Computed values

formula; space group; case; functional; remark; result; measured
SnHfMg₁₄; Amm2; -; MACE-MPA-0 (machine-learned potential); -; energy of formation 0.0 eV per atom; -
ZnSnMgO₃; P3m1; -; GGA-PBEsol; -; hole mass (harmonic mean over directions) 2.921 m_e; -
AlNi₄Ti; F4̄3m; -; GGA-PBEsol; -; volume 12 Å³ per atom; -
ZnSn₃O₄; -; nanosheet; HSE06@PBE; -; calculated smallest direct gap 3.540 eV; -
Ga₂Al₂Pd₇; P6̄m2; -; GGA-PBEsol; -; density of states within about 0.4 eV of the Fermi level 0.378 states/eV per atom; -
SiSn; P63/mmc; -; MS2; -; "density of states at the Fermi level 0.502 states/eV per atom; mean Fermi velocity 9.858 10⁵ m/s"; -
SnHfS₄; Cmmm; under biaxial strain of +0.75% in the (001) plane; GGA-PBEsol; -; volume 23 Å³ per atom; -
AlInPAs; Pmm2; -; PET-OMat-S (machine-learned potential); -; volume 25 Å³ per atom; -
γ-TiAl; P4/mmm; -; WC; -; lowest optical phonon at the zone centre (negative if imaginary) 267.8 cm⁻¹; -
CaCdMg₂S₄; Cm; -; r²SCAN; -; mean electron mass 0.28 electron masses; -
NbTaCs₂O₆; Fm3̄m; -; GGA-PBEsol; without LO-TO splitting; top optical phonon 764 cm⁻¹; -
PdCo; P4/mmm; -; WC; -; net moment 1.1 μB per atom; PdCo (alloy, Fm-3m): saturation moment per atom = 1.165 μB (magnetic induction)
PtZrSn₂S₄Se₄; -; nanosheet, uniaxial strain ε_yy = +0.75%, y in-plane and ⊥ shortest lattice vector; PBE0@PBE; -; ionization potential 6.8 eV; -
HfSSe; P3̄m1; pressurized to 2 GPa; PET-OMat-S+D3(BJ) (machine-learned potential); without LO-TO splitting; top optical phonon 329 cm⁻¹; -
Pb₄Sb₂S₅Te₂; R3̄m; under uniaxial strain of -2.4% in the [11̄00] direction; r2SCAN+rVV10; doubtful; mean electron mass 0.13 electron masses; -
AlGaSb₂; R3m; -; GGA-PBEsol; -; lowest optical phonon at the zone centre (negative if imaginary) 44.06 cm⁻¹; -